First-principles data

| crystal | symmetry | case | experiment | functional | result |
|---|---|---|---|---|---|
| Sc2SiSe | I41/amd | - | - | r2SCAN | average volume per atom 21 Å^3/atom |
| InTa3O9 | P21/m | - | - | r2SCAN | average volume per atom 12 Å^3/atom |
| Pr4GaGe3 | Pmm2 | wavelength: 633, thickness: 10 | - | PBEsol | b* (yellowness/blueness) -2; C*ab 2; α_sol (flat surface) 52 %; T_vis (daylight, 10 nm thick film) 26 %; width of the spectral range with hyperbolic behavior 0.00 eV; difference in %R between polarizations (λ = 633 nm) 3 points |
| MgVO3 | Cmcm | - | MgVO3 (Cmmm): volume 13.88 Å³/atom (diffraction) | r2SCAN | average volume per atom 14 Å^3/atom |